{"compound": "tetragonal Rb4IrO4", "space_group": "I4/m", "method": "r2SCAN+D3(BJ)-ATM", "remark": "not the ground state", "max. atomic spin moment m_s [μB]": 1.365}
{"compound": "Li2BaAs2", "space_group": "I4/mmm", "system": "Mg substituting for Li, 1 in 18", "method": "r2SCAN+D3(BJ)-ATM", "max. atomic spin moment m_s [μB]": 0.029}
{"compound": "triclinic Cu3Nb2O8", "space_group": "P-1", "method": "AM05+U", "remark": "not the ground state", "max. atomic spin moment m_s [μB]": 0.726, "measured": "ordered moment = 0.69 μB (triclinic, polar helicoidal magnetic phase, powder, for Cu, 1.6 K)"}
{"compound": "orthorhombic MnCoGe", "space_group": "Pnma", "system": "(010) facet, slab thickness = 5.6 Å", "method": "hybrid DFT (HSE06)", "max. atomic spin moment m_s [μB]": 4.179}
{"compound": "triclinic AlSeO4F", "space_group": "P-1", "system": "V(F) (q = 0), 28 atoms/cell", "method": "optPBE-vdW", "remark": "doubtful: the cell, or its vacuum, may be too small for this result", "max. atomic spin moment m_s [μB]": 0.264}
{"compound": "M-GdNbO4", "method": "mBEEF", "max. atomic spin moment m_s [μB]": 6.823}
{"compound": "monoclinic GdH2O2Cl", "space_group": "P21/m", "method": "LDA+U+SOC", "remark": "doubtful", "max. atomic spin moment m_s [μB]": 6.817, "maximum magnitude of the site-projected orbital moment [μB]": 0.013}
{"compound": "InMnI3", "system": "(110)-cut slab, thickness ≈ 8 Å, indices referred to the ordered cell, Br substituted for the outermost I", "method": "DFT (LDA)", "max. atomic spin moment m_s [μB]": 4.192}
{"compound": "Ti2VO6", "space_group": "Pnnm", "system": "(100) surface, 7.0 Å film", "method": "hybrid DFT (HSE06)", "max. atomic spin moment m_s [μB]": 0.811}
{"compound": "rhombohedral RbCrSe2", "space_group": "R-3m", "method": "DFT-PBEsol", "max. atomic spin moment m_s [μB]": 2.991}
{"compound": "tetragonal CsFeF4", "space_group": "P4/nmm", "method": "GAM", "remark": "not the ground state", "max. atomic spin moment m_s [μB]": 4.209}
{"compound": "L12 VPd3", "method": "hybrid DFT (HSE06)", "max. atomic spin moment m_s [μB]": 2.137}